DFT results

compound & symmetry & measured & functional & remark & result \\
\hline
barium yttrium silver telluride (BaYAgTe$_{3}$) & Cmcm, No. 63 & - & r2SCAN meta-GGA & - & shear modulus (Hill average) 18.39 GPa; Young's modulus (Hill average) 47.46 GPa; Poisson's ratio (Hill average) 0.290; longitudinal speed of sound in a polycrystal 3.207 km/s; transverse speed of sound in a polycrystal 1.743 km/s \\
potassium sodium niobium oxide (K$_{2}$NaNbO$_{4}$) & I$\bar{4}$, No. 82 & - & MACE-MPA-0 (machine-learned potential) & - & shear modulus (Hill average) 12.53 GPa; Young's modulus (Hill average) 33.34 GPa; elastic constant C11 55.65 GPa; elastic constant C12 23.68 GPa; elastic constant C13 28.71 GPa; elastic constant C33 32.44 GPa \\
Ta4Mo5 & P-3m1 & - & EAM (force field) & - & shear modulus (Hill average) 92.93 GPa; Young's modulus (Hill average) 245.2 GPa; elastic constant C11 357.2 GPa; elastic constant C12 167.2 GPa; elastic constant C13 157.4 GPa; elastic constant C33 356.6 GPa \\
ZnZrO$_{3}$ (zinc zirconate) & R3c, No. 161 & - & DFT (PBEsol) & - & shear modulus (Hill average) 69.00 GPa; Young's modulus (Hill average) 182.6 GPa; elastic constant C11 288.3 GPa; elastic constant C12 150.1 GPa; elastic constant C13 116.4 GPa \\
TaTi2C2N & P3m1 & - & MACE-MPA-0 (machine-learned potential) & - & shear modulus (Hill average) 183.3 GPa; Young's modulus (Hill average) 453.1 GPa; elastic constant C11 541.8 GPa; elastic constant C12 162.5 GPa; elastic constant C13 172.2 GPa; elastic constant C33 476.7 GPa \\
Zr-Mo-Ir compound ZrMoIr$_{6}$ & P4/mmm, No. 123 & - & PET-MAD-S 1.6 (machine-learned potential) & - & shear modulus (Hill average) 191.2 GPa; Young's modulus (Hill average) 459.5 GPa; elastic constant C11 513.6 GPa; elastic constant C12 91.13 GPa; elastic constant C13 157.7 GPa; elastic constant C33 468.7 GPa \\
Ta-Al-Sn compound Ta$_{2}$AlSn$_{3}$ & Fmm2, No. 42 & - & PET-OMat-S (machine-learned potential) & - & shear modulus (Hill average) 41.23 GPa; Young's modulus (Hill average) 105.8 GPa; highest zone-centre vibration of the computed cell 293.1 cm⁻¹; Poisson's ratio (Hill average) 0.283; longitudinal speed of sound in a polycrystal 3.874 km/s; transverse speed of sound in a polycrystal 2.132 km/s \\
Ti-W-Ni compound Ti$_{2}$WNi & P4/mmm, No. 123 & - & EAM (force field) & doubtful: it relaxed to a cell whose proportions differ from the given one's by over 8% & shear modulus (Hill average) 64.84 GPa; Young's modulus (Hill average) 171.7 GPa; elastic constant C11 227.1 GPa; elastic constant C12 131.7 GPa; elastic constant C13 140.4 GPa; elastic constant C33 188.9 GPa \\
Ta-Nb-V compound Ta$_{4}$Nb$_{2}$V & Cmmm, No. 65 & - & PET-OMAD-S (machine-learned potential) & - & shear modulus (Hill average) 48.26 GPa; Young's modulus (Hill average) 132.6 GPa; highest zone-centre vibration of the computed cell 302.6 cm⁻¹; energy of mixing from Ta4V3 and Ta4Nb3 in the P6/mmm structure 6.415 meV/atom; Poisson's ratio (Hill average) 0.374; longitudinal speed of sound in a polycrystal 4.256 km/s \\
CdAs$_{2}$PbO$_{6}$ & R3, No. 146 & - & SevenNet-l3i5 (machine-learned potential) & - & shear modulus (Hill average) 6.75 GPa; Young's modulus (Hill average) 18.55 GPa; elastic constant C11 62.68 GPa; elastic constant C12 33.75 GPa; elastic constant C13 4.65 GPa; elastic constant C33 33.35 GPa \\
HfZrB4 & Pmmm & HfZrB4 (alloy, P6/mmm): Young's modulus 528.2 GPa (98% dense, micro-indentation) & PET-OMAD-S (machine-learned potential) & - & shear modulus (Hill average) 207.3 GPa; Young's modulus (Hill average) 477.6 GPa; Poisson's ratio (Hill average) 0.152; longitudinal speed of sound in a polycrystal 7.606 km/s; transverse speed of sound in a polycrystal 4.872 km/s; elastic Debye temperature 741.7 K \\
ε-FeSi & P213 & shear modulus 116.5 GPa (ultrasonic interferometry with synchrotron X-rays), Young's modulus 312 GPa (polycrystal, 273 K, flexural resonance) & r2SCAN meta-GGA & - & shear modulus (Hill average) 167.3 GPa; Young's modulus (Hill average) 408.9 GPa; energy relative to the CsCl type structure -3.05 meV/atom; Poisson's ratio (Hill average) 0.222; longitudinal speed of sound in a polycrystal 8.470 km/s \\
Cu$_{3}$VSe$_{3}$Te & R3m, No. 160 & - & PET-OMAD-S (machine-learned potential) & - & shear modulus (Hill average) 20.69 GPa; Young's modulus (Hill average) 52.59 GPa; elastic constant C11 62.39 GPa; elastic constant C12 21.94 GPa; elastic constant C13 27.35 GPa; elastic constant C33 67.08 GPa \\
Mg$_{2}$AlNO$_{2}$ & Cmc2$_{1}$, No. 36 & - & SevenNet-l3i5 (machine-learned potential) & - & shear modulus (Hill average) 62.79 GPa; Young's modulus (Hill average) 161.9 GPa; Poisson's ratio (Hill average) 0.289; longitudinal speed of sound in a polycrystal 8.611 km/s; transverse speed of sound in a polycrystal 4.690 km/s; elastic Debye temperature 684.4 K \\
NaCuSe & P63/mmc & - & DFT (PBEsol) & - & shear modulus (Hill average) 22.86 GPa; Young's modulus (Hill average) 58.39 GPa; elastic constant C11 129.3 GPa; elastic constant C12 61.56 GPa; elastic constant C13 16.66 GPa; elastic constant C33 37.57 GPa \\
scandium aluminum nitride (Sc$_{7}$AlN$_{8}$) & I4/mmm, No. 139 & - & SevenNet-l3i5+D3(BJ) (machine-learned potential) & - & shear modulus (Hill average) 146.4 GPa; Young's modulus (Hill average) 357.8 GPa; elastic constant C11 401.7 GPa; elastic constant C12 120.8 GPa; elastic constant C13 121.7 GPa; elastic constant C33 399.4 GPa \\
Ti-Ni-Au compound Ti$_{2}$NiAu & P4mm, No. 99 & - & MACE-MPA-0 (machine-learned potential) & - & shear modulus (Hill average) 62.27 GPa; Young's modulus (Hill average) 163.6 GPa; elastic constant C11 200.1 GPa; elastic constant C12 126.6 GPa; elastic constant C13 119.0 GPa; elastic constant C33 188.0 GPa \\
antiperovskite Sc$_{3}$BPb & - & - & PET-OMAD-S (machine-learned potential) & - & shear modulus (Hill average) 68.40 GPa; Young's modulus (Hill average) 159.7 GPa; elastic constant C11 191.8 GPa; elastic constant C12 24.18 GPa; elastic constant C44 59.70 GPa; Poisson's ratio (Hill average) 0.168 \\
PbGeO4 & P-421m & - & DFT (PBEsol) & - & shear modulus (Hill average) 68.69 GPa; Young's modulus (Hill average) 181.2 GPa; elastic constant C11 184.7 GPa; elastic constant C12 136.1 GPa; elastic constant C13 139.7 GPa; elastic constant C33 375.5 GPa \\
Ni-Pd compound NiPd$_{5}$ & P$\bar{6}$2m, No. 189 & - & EAM (force field) & - & shear modulus (Hill average) 50.00 GPa; Young's modulus (Hill average) 137.7 GPa; elastic constant C11 272.3 GPa; elastic constant C12 168.6 GPa; elastic constant C13 129.9 GPa; elastic constant C33 284.0 GPa \\
Hf3ZrCN3 & Pmm2 & - & PET-OMAD-S (machine-learned potential) & - & shear modulus (Hill average) 159.1 GPa; Young's modulus (Hill average) 393.3 GPa; Poisson's ratio (Hill average) 0.236; longitudinal speed of sound in a polycrystal 6.171 km/s; transverse speed of sound in a polycrystal 3.627 km/s; elastic Debye temperature 527.5 K \\
Mo-Pd-Ir compound MoPd$_{2}$Ir & Cmcm, No. 63 & - & PET-OMAD-S (machine-learned potential) & - & shear modulus (Hill average) 100.5 GPa; Young's modulus (Hill average) 267.3 GPa; highest zone-centre vibration of the computed cell 227.9 cm⁻¹; energy of mixing from MoIr3 and MoPd3 in the P63/mmc structure 43.29 meV/atom; Poisson's ratio (Hill average) 0.330; longitudinal speed of sound in a polycrystal 5.245 km/s \\
CdHg2Zn2Se5 & R3m & - & Stillinger-Weber (force field) & - & shear modulus (Hill average) 24.66 GPa; Young's modulus (Hill average) 64.83 GPa; elastic constant C11 100.3 GPa; elastic constant C12 44.41 GPa; elastic constant C13 36.92 GPa; elastic constant C33 88.73 GPa \\
KNa$_{2}$Au$_{3}$SbP & R3m, No. 160 & - & DFT (PBEsol) & - & shear modulus (Hill average) 14.09 GPa; Young's modulus (Hill average) 36.83 GPa; elastic constant C11 49.88 GPa; elastic constant C12 22.91 GPa; elastic constant C13 21.58 GPa; elastic constant C33 54.15 GPa \\